NbTaN2 in P-6 ((0001) biaxial strain, ε = -1.6%) was studied in PET-OMat-S (machine-learned potential), where its strain energy equals 11.91 meV/atom and its average in-plane stress (tensile positive) equals -10.45 GPa.
Within PBE+D3(BJ), 1T-TiSe2 is found to have a cell volume per atom of 20.5 Å^3/atom. Experimentally, TiSe2 (P-3m1) has a volume of 21.60 Å³/atom (diffraction).
A two-dimensional crystal of PtVSe4 was studied in DFT-PBEsol, where its in-plane ⟨Y2D⟩ equals 41.63 N/m and its maximum spin magnetic moment on a single atom equals 1.235 μ_B.
Zn4Te3Se in P-43m was studied in DFT-PBEsol, where its electron band mass equals 0.09 mₑ.
Sn2Ag2Ni3Pd in Pm was studied in DFT-PBE, where its E_form equals -0.08 eV atom⁻¹.
AuLiI4 in P2_1/c ((001) biaxial strain, ε = +1.5%) was studied in DFT (LDA) (remark: doubtful), where its hole eff. mass (directional harmonic avg.) equals 0.836 mₑ.
AlGaInN3 in Cm was studied in DFT-r2SCAN (remark: doubtful), where its hole eff. mass (directional harmonic avg.) equals 0.453 mₑ.
MgGeN2 in P3m1 ((0001) biaxial strain, ε = +0.5%) was studied in DFT-PBE, where its cell volume per atom equals 12.4 Å^3/atom.
Within r2SCAN+D3(BJ), BiCl in C2/m is found to have a softest optical mode frequency at q = 0 (negative if unstable) of 30.36 cm^-1.
Within LDA (VWN), Ni5Y in P6/mmm (remark: doubtful: the smearing may have much effect on the result) is found to have a maximum spin magnetic moment on a single atom of 0.000 μ_B.
tetragonal BaC2 in I4/mmm was studied in DFT-r2SCAN, where its cell volume per atom equals 23.2 Å^3/atom.
chalcopyrite LiGaTe2 in I-42d was studied in DFT-PBEsol, where its cell volume per atom equals 29.4 Å^3/atom.
Zr2SrBaO6 in P4/mmm ((001) biaxial strain, ε = +3.6%) was studied in DFT (LDA) (remark: doubtful), where its hole eff. mass (directional harmonic avg.) equals 1.290 mₑ.
Within DFT (LDA), RuCuAl6 in P-6m2 is found to have a DOS near EF (about ±0.2 eV) of 0.371 states/eV per atom.
Within SevenNet-l3i5 (machine-learned potential), Mn2PtNi5 in P4/mmm is found to have a cell volume per atom of 12.0 Å^3/atom.
Within DFT-PBEsol, vacancy-ordered double perovskite SnRb2Cl6 (uniaxial strain ε = +3% along [110]) (remark: without LO-TO splitting) is found to have a maximum zone-center phonon frequency (no LO-TO splitting) of 303 cm^-1. When unstrained SnRb2Cl6 (Fm-3m) is measured, the highest zone-centre phonon is 318.2 cm⁻¹ (single crystal, 295 K, Raman).
A sheet of W2S3Se (-1.5% uniaxial strain along a shortest lattice vector) was studied in PET-OMat-S (machine-learned potential), where its strain energy equals 2.683 meV/atom and its 2D uniaxial stress σ (positive in tension) equals -1.949 N/m.
PdNiGeSi in Pm (at 3 GPa) was studied in r2SCAN+rVV10, where its DOS near EF (about ±0.4 eV) equals 0.264 states/eV per atom.
Within DFT-r2SCAN, ZrHf2SiO8 in Cmmm (in the unit cell of Hf2ZrTiO8) is found to have an electron band mass of 1.01 mₑ.
zinc-blende InP in F-43m was studied in DFT-HSE06, where its calculated energy band gap equals 1.09 eV. As measured, it has a band gap of 1.35 eV (sphalerite, at Γ).
Al3InO6 in R3 ((0001) biaxial strain, ε = -1%) was studied in DFT-PBEsol, where its strain energy equals 3.207 meV/atom and its average in-plane stress (tensile positive) equals -5.143 GPa.
Within DFT-PBEsol, Ga6P2AsSb3 in P3m1 is found to have a softest optical mode frequency at q = 0 (negative if unstable) of 30.49 cm^-1.
Within DFT-PBE, CuCo5 in P-3m1 (+1.6% equibiaxial strain in (0001), other strain components zero) is found to have a mean nearest-neighbor separation of 2.483 Å, a min. Cu–1NN distance of 2.533 Å and a first-shell Cu bond distance (max.) of 2.593 Å.
SnSi2Ge3 in I-4m2 was studied in DFT-PBEsol, where its calculated direct band gap equals 0.149 eV.
TiRuO4 in Cmmm was studied in DFT-PBE, where its cell volume per atom equals 10.8 Å^3/atom.
Within GW (G0W0 from PBE), MoSeTe in R3m is found to have a calculated direct band gap of 1.608 eV.
Within DFT-PBEsol, Sc2InN3 in P-3m1 is found to have a bulk modulus of 202 GPa.
V2Zn3O8 in Cmce ((100) biaxial strain, ε = +1.6%) was studied in DFT-r2SCAN, where its hole eff. mass (directional harmonic avg.) equals 1.531 mₑ, its strain energy equals 3.754 meV/atom and its average in-plane stress (tensile positive) equals 3.612 GPa.
Within PET-MAD-S 1.6 (machine-learned potential), SbGaPAs in Pm is found to have a softest optical mode frequency at q = 0 (negative if unstable) of 30.17 cm^-1.
Within DFT (LDA), In4ZnCdO8 in F-43m (remark: doubtful) is found to have a hole eff. mass (directional harmonic avg.) of 3.636 mₑ.
Cd2SSe in R-3m was studied in DFT-PBEsol, where its E_form equals -0.50 eV atom⁻¹.
Within DFT-PBE, Bi3Se4Br in C2/m is found to have a hole eff. mass (directional harmonic avg.) of 0.890 mₑ.